r²SCAN run on Ru2CoNi(110) surface (#47), 4.2 Å thin film finished: DOS near E_F (about ±0.2 eV) = 1.189 states/eV per atom, spin polarization near E_F = -0.53 %, maximum local spin moment = 1.879 μB
GGA-PBEsol run on TiReSi, (10-10) film, approximately 8 Å thick, indexed in the unit cell of the ordered structure finished: DOS near E_F (about ±0.2 eV) = 0.769 states/eV per atom
DFT-LDA run on Ir3Pt(0001) surface (#194), 6.7 Å thin film finished: DOS near E_F (about ±0.2 eV) = 1.582 states/eV per atom
GGA-PBEsol run on WMoSi4(110) surface (#123), 6.8 Å thin film finished: DOS near E_F (about ±0.2 eV) = 0.664 states/eV per atom
vdW-DF-C09 run on HfZrAs4(100) surface (#31), 5.5 Å thin film finished: DOS near E_F (about ±0.2 eV) = 0.428 states/eV per atom
revPBE run on gold monoselenide(010) surface (#12), 3.7 Å thin film finished: DOS near E_F (about ±0.2 eV) = 0.211 states/eV per atom
DFT-LDA run on L10 CoNi (#123) finished: DOS near E_F (about ±0.2 eV) = 1.190 states/eV per atom, avg. Fermi velocity v_F = 3.181 10⁵ m/s, spin polarization near E_F = -72.87 %, maximum local spin moment = 1.576 μB; vs lab value: CoNi (alloy, Fm-3m): ordered moment = 1.8 μB (for Co, neutron diffuse scattering)
r²SCAN run on TiMoN (#74) finished: DOS near E_F (about ±0.2 eV) = 0.576 states/eV per atom
GGA-PBEsol run on Co2NiSi6 (#139) finished: DOS near E_F (about ±0.2 eV) = 0.256 states/eV per atom
revPBE+D3(BJ) run on AgSe (F-43m), (110) surface, 14.8 Å film finished: DOS near E_F (about ±0.2 eV) = 0.975 states/eV per atom
PW91 run on tetragonal tungsten disilicide(110) surface (#139), 11.4 Å thin film finished: DOS near E_F (about ±0.2 eV) = 0.494 states/eV per atom
r²SCAN run on B2 cobalt aluminide(110) surface (#221), 6.0 Å thin film finished: DOS near E_F (about ±0.2 eV) = 0.738 states/eV per atom
GGA-PBEsol run on RuIr(11-20) surface (#166), 5.4 Å thin film finished: DOS near E_F (about ±0.2 eV) = 1.225 states/eV per atom
GGA-PBE run on L11 PtAg(11-20) surface (#166), 9.7 Å thin film (remark: doubtful) finished: DOS near E_F (about ±0.2 eV) = 0.475 states/eV per atom
vdW-DF-cx run on Ta2NbGe6(001) surface (#21), 13.5 Å thin film finished: DOS near E_F (about ±0.2 eV) = 0.643 states/eV per atom
GGA-PBE run on ScNbInC(10-10) surface (#186), 11.3 Å thin film finished: DOS near E_F (about ±0.2 eV) = 0.631 states/eV per atom
GGA-PBEsol run on bcc iron(001) surface, 14.2 Å thin film finished: DOS near E_F (about ±0.2 eV) = 1.168 states/eV per atom, spin polarization near E_F = 3.76 %, maximum local spin moment = 2.943 μB
GGA-PBEsol run on HfCoNiSi2(010) surface (#12), 7.4 Å thin film finished: DOS near E_F (about ±0.2 eV) = 0.998 states/eV per atom
r²SCAN run on beta-iron monoboride(010) surface (#62), 5.9 Å thin film finished: DOS near E_F (about ±0.2 eV) = 0.537 states/eV per atom, spin polarization near E_F = -57.28 %, maximum local spin moment = 2.192 μB
GGA-PBE run on SnCdTe2(11-20) surface (#166), 6.5 Å thin film finished: DOS near E_F (about ±0.2 eV) = 0.330 states/eV per atom
GGA-PBE run on CoNiSi4 (P4/mmm) finished: DOS near E_F (about ±0.2 eV) = 0.202 states/eV per atom
r²SCAN run on ThMn2Ge2 (I4/mmm) finished: DOS near E_F (about ±0.2 eV) = 0.804 states/eV per atom, spin polarization near E_F = -19.24 %
GGA-PBE run on NbRu2Al(110) surface (#123), 6.6 Å thin film (remark: doubtful) finished: DOS near E_F (about ±0.2 eV) = 0.789 states/eV per atom
GGA-PBE run on HfNbCN(11-20) surface (#160), 9.6 Å thin film (remark: doubtful) finished: DOS near E_F (about ±0.2 eV) = 0.294 states/eV per atom
GGA-PBE run on HfZrSe2Te2 (Pm) finished: DOS near E_F (about ±0.2 eV) = 0.212 states/eV per atom
r2SCAN+D3(BJ) run on 1T-tantalum disulfide, sheet, thickness of 2 layers finished: DOS near E_F (about ±0.2 eV) = 0.509 states/eV per atom
GGA-PBEsol run on niobium carbide, (001) film, ~11 Å thick finished: DOS near E_F (about ±0.2 eV) = 0.370 states/eV per atom
DFT-LDA run on GaAl(100) surface (#12), 9.5 Å thin film (remark: doubtful) finished: DOS near E_F (about ±0.2 eV) = 0.447 states/eV per atom
GGA-PBEsol run on Ca2Y2CAs2(11-20) surface (#187), 8.3 Å thin film (remark: doubtful) finished: DOS near E_F (about ±0.2 eV) = 0.137 states/eV per atom
PW91 run on PtNiGe2(010) surface (#31), 11.2 Å thin film finished: DOS near E_F (about ±0.2 eV) = 0.378 states/eV per atom
GGA-PBE run on Zr3CN(0001) surface (#148), 5.3 Å thin film finished: DOS near E_F (about ±0.2 eV) = 0.760 states/eV per atom
GGA-PBE run on Li3Mg2 (#12) finished: DOS near E_F (about ±0.2 eV) = 0.442 states/eV per atom